Within LDA, cubic perovskite CaSnO<sub>3</sub> is found to have a formation energy from the elements of -2.43 eV per atom. CdZnSn2O6 (space group R3) was studied in PBEsol, where its formation energy from the elements equals -1.56 eV per atom. Cd2 La1 N4 Ta1 (space group I-4m2) was studied in MACE-MPA-0 (machine-learned potential), where its formation energy from the elements equals -0.47 eV per atom. Within MS2, ordered Hf<sub>0.5</sub>Ti<sub>0.5</sub>O<sub>2</sub> (space group P-4m2) (remark: doubtful: it includes the strain energy of another functional's geometry) is found to have a formation energy from the elements of -3.35 eV per atom. In the lab, HfTiO4 (orthorhombic alpha-PbO2 type, disordered, Pbcn) shows a formation enthalpy of -2034 kJ/mol (powder, 298 K, oxide-melt solution calorimetry with tabulated oxide enthalpies). K5CuS3 (space group P-62m) was studied in PBE, where its formation energy from the elements equals -0.83 eV per atom. Within PBE+U, Mn2 Nd1 O7 Sr2 (space group I4/mmm) is found to have a formation energy from the elements of -2.81 eV per atom. Within PBE, Bi1 Sb1 Se1 Te2 (space group Imm2) (remark: doubtful: it includes the strain energy of another functional's geometry) is found to have a formation energy from the elements of -0.04 eV per atom. Within PBEsol, As2 Ga1 In2 N1 (space group Imm2) is found to have a formation energy from the elements of -0.05 eV per atom. Within WC, Al1 Bi2 Fe1 O6 (space group R3) (remark: not the ground state; doubtful: it includes the strain energy of another functional's geometry) is found to have a formation energy from the elements of -1.69 eV per atom. Au1 Zn3 (space group Pm-3m) was studied in PBE, where its formation energy from the elements equals -0.11 eV per atom. As measured, Au1 Zn3 (Pm-3n) has a formation enthalpy of -93.8 kJ/mol, or -0.243 eV/atom (298 K). Sc2AgCuCl8 (space group P-4) was studied in PBE (remark: doubtful: it includes the strain energy of another functional's geometry), where its formation energy from the elements equals -1.51 eV per atom. Within PBE, CsB2C6 (space group Amm2) is found to have a formation energy from the elements of -0.09 eV per atom. C6 Ta5 (space group P6<sub>3</sub>/mcm) was studied in PBE (remark: doubtful: it includes the strain energy of another functional's geometry), where its formation energy from the elements equals -0.21 eV per atom. B2 N1 P1 (space group R3m) was studied in PET-OMat-S (machine-learned potential), where its formation energy from the elements equals -0.31 eV per atom. Within PBE, Al1 Ga1 In2 Se6 (space group R3) is found to have a formation energy from the elements of -0.51 eV per atom. Within PBE, cubic ZrO<sub>2</sub> is found to have a formation energy from the elements of -3.39 eV per atom. Experimentally, ZrO2 (baddeleyite, P21/c) has a formation enthalpy of -258.2 kcal/mol. Within optB88-vdW, Re1 Sn1 Te4 (space group P-6m2) is found to have a formation energy from the elements of 0.20 eV per atom. Within PBE+D3, Ba2CdSnH8 (space group P4mm) (remark: doubtful: it includes the strain energy of another functional's geometry) is found to have a formation energy from the elements of -0.15 eV per atom. Within PBE+U, Cr1 Cs1 O8 S2 (space group P321) is found to have a formation energy from the elements of -2.10 eV per atom. S2 Se3 Te1 Zn6 (space group C2) was studied in PBE, where its formation energy from the elements equals -0.73 eV per atom. Within PBE, Li2 Nb1 O6 Ta1 (space group Amm2) (remark: doubtful: it includes the strain energy of another functional's geometry) is found to have a formation energy from the elements of -2.50 eV per atom. Ga1 In1 Se1 Te1 (space group Cm) was studied in PBEsol+D3(BJ) (remark: doubtful: it includes the strain energy of another functional's geometry), where its formation energy from the elements equals -0.30 eV per atom. Within PBE+U, Co2 Hf1 O4 (space group P4<sub>1</sub>) is found to have a formation energy from the elements of -2.43 eV per atom. WSeTe (space group P63mc) was studied in PW91 (remark: doubtful: it includes the strain energy of another functional's geometry), where its formation energy from the elements equals -0.28 eV per atom. Ag1 Cu2 Sn1 (space group Pm) was studied in PET-OMAD-S (machine-learned potential), where its formation energy from the elements equals 0.01 eV per atom. Within PBE, Cu8 Ga4 Mn1 Sr1 (space group I4/mcm) is found to have a formation energy from the elements of -0.16 eV per atom. In1 Pt1 Y1 (space group P-62m) was studied in r²SCAN, where its formation energy from the elements equals -1.14 eV per atom. ordered AlAs<sub>0.25</sub>Sb<sub>0.75</sub> (space group P-43m) was studied in PBE+D3(BJ), where its formation energy from the elements equals -0.14 eV per atom. Within PET-MAD-S 1.6 (machine-learned potential), Al1 Zn1 (space group Pm-3m) is found to have a formation energy from the elements of 0.14 eV per atom. S8 Ta1 W2 Zr1 (space group Pmm2) was studied in PBE+D3(BJ), where its formation energy from the elements equals -1.07 eV per atom. F2 P1 Rb5 (space group P4/mmm) was studied in PBE+D3(BJ), where its formation energy from the elements equals -1.38 eV per atom. Within PBE, Ge3 Hf3 N8 (space group R-3m) is found to have a formation energy from the elements of -0.77 eV per atom.